crystal & space group & functional & volume [Å³ per atom] & measured \\
\hline
Ni$_{2}$ZnGe & Fm-3m, no. 225 & r²SCAN & 11.8 & - \\
Ba$_{3}$InO & Pm-3m, no. 221 & r²SCAN & 33.5 & - \\
Ni$_{3}$Nb$_{7}$O$_{20}$ & Cm, no. 8 & r²SCAN & 11.3 & - \\
TaIr$_{5}$Zn$_{2}$ & I4/mmm, no. 139 & GGA-PBEsol & 14.1 & - \\
Ta2MoHg & P4/nmm & GGA-PBEsol & 17.8 & - \\
Al3MoO6 & R-3 & r²SCAN+U & 9.3 & - \\
Lu$_{2}$CdSe$_{4}$ & Fd-3m, no. 227 & r²SCAN+rVV10 & 27.2 & - \\
Y$_{5}$W$_{4}$Mo$_{2}$O$_{26}$ & P-1, no. 2 & r²SCAN+U & 14.4 & - \\
TiSn$_{4}$Ge$_{3}$O$_{12}$ & R-3, no. 148 & r²SCAN & 15.6 & - \\
Hf$_{3}$IrSi$_{3}$ & C2/m, no. 12 & r²SCAN & 16.6 & - \\
Ag3Zr2O6 & P-31m & r²SCAN & 17.3 & - \\
thallium selenate & Pnma, no. 62 & r²SCAN & 18.9 & volume 18.84 Å³/atom (291 K, diffraction) \\
calcium peroxide & C2/c, no. 15 & HSE06 & 12.7 & - \\
Na$_{2}$Mg$_{2}$NiGa$_{4}$Al$_{18}$Ti$_{2}$O$_{41}$ & Cm, no. 8 & r²SCAN & 10.0 & - \\
PdTe$_{3}$ & R-3m, no. 166 & r²SCAN & 26.3 & - \\
Y$_{23}$Ir$_{20}$ & R-3m, no. 166 & r²SCAN & 21.1 & - \\